Computed values

We ran r²SCAN on Na3SbS4 in I-43m and found that its electron band mass is 0.86 mₑ. When GeBi₂Te₄ in R3m is calculated with rVV10, the lattice constant a is 4.423 Å, the c lattice constant is 42.30 Å, the ρ is 6.958 g/cm^3, the average nearest-neighbor distance ⟨dNN⟩ is 3.076 Å, the shortest Ge–X distance (X in the first shell) is 2.908 Å and the maximum first-shell Ge–neighbour separation r_max is 2.908 Å. In the lab, GeBi2Te4 (trigonal, R-3m) shows a density of 7.512 g/cm³ (X-ray density). We ran PET-OMat-S (machine-learned potential) on Ni₃PtFe₃ in R3m and found that its volume is 12 A^3/atom. We ran r²SCAN on Bi4Ti3O12 in I4/mmm (started as Fmmm) (remark: doubtful: it includes the strain energy of another functional's geometry) and found that its enthalpy of formation is -2.3 eV atom⁻¹. When GeTi₂SnS₆ in P4/mmm is calculated with PET-OMAD-S (machine-learned potential), the volume is 20 A^3/atom. We ran PET-OMat-S (machine-learned potential) on ZnSiN₂ in R3m and found that its bulk modulus is 161 GPa. We ran SevenNet-0 (machine-learned potential) on HfZrNi6B in P4mm and found that its bulk modulus is 196 GPa. When CoAgAl in P3m1 is calculated with SCAN, the total magnetic moment per atom is 0.5 μB/atom. We ran GGA-PBEsol on Mg₂SiMoO₇ in Cm and found that its volume is 12 A^3/atom. We ran SevenNet-0+D3(BJ) (machine-learned potential) on black ZnP₂ and found that its enthalpy of formation is -0.2 eV atom⁻¹. As measured, ZnP2 (phase not stated) has a formation enthalpy of -101.7 kJ/mol, or -0.3513 eV/atom (298 K). When ScInN2 in Cmmm is calculated with r²SCAN, the volume is 12 A^3/atom. When orthorhombic ZnSb in Pbca (at 2 GPa) is calculated with PET-OMat-S (machine-learned potential), the volume is 24 A^3/atom. Experimentally, ZnSb (Pbca) at ambient pressure has a volume of 24.41 Å³/atom (diffraction). We ran MACE-MPA-0 (machine-learned potential) on HfMg₄SiO₈ in C2/m (at 8 GPa) and found that its volume is 10 A^3/atom. We ran PBE+D3 on ZnSr₂P₂ in Ibam and found that its electron band mass is 0.57 mₑ. When FeKGeO₄ in P31c is calculated with r²SCAN, the total magnetic moment per atom is 0.0 μB/atom. When In2GeSiO7 in Cm (+0.8% biaxial strain in the (001) plane) is calculated with GGA-PBEsol, the lattice constant a is 6.653 Å, the unit-cell edge length b is 8.840 Å, the c lattice constant is 4.816 Å, the ρ is 5.311 g/cm^3, the average nearest-neighbor distance ⟨dNN⟩ is 1.765 Å and the shortest O–X distance (X in the first shell) is 1.616 Å.